Ta3WB3 (R3m), uniaxial [0001] strain of +0.75% / r²SCAN / volume: 12.9 Å³ per atom
Ba2SrBr6 (P-62m) / r²SCAN / volume: 32.7 Å³ per atom
InAt (Fm-3m) / DFT-LDA / volume: 39.7 Å³ per atom
FePt6Au (P4/mmm) / MACE-MPA-0 (machine-learned potential) / volume: 15.5 Å³ per atom
C12H10N2Te2 (P1), at 1.5 GPa / r2SCAN+D3(BJ) / volume: 10.7 Å³ per atom
Hg3ZnTe4 (R3m) / r²SCAN / volume: 33.8 Å³ per atom
Ta2O5 (Pbam) / PET-MAD-S 1.6 (machine-learned potential) / volume: 17.7 Å³ per atom [measured: Ta2O5 (Pmmm): volume 12.73 Å³/atom (diffraction)]
A15 V3Sn / HSE / volume: 14.8 Å³ per atom [measured: volume 15.23 Å³/atom (diffraction)]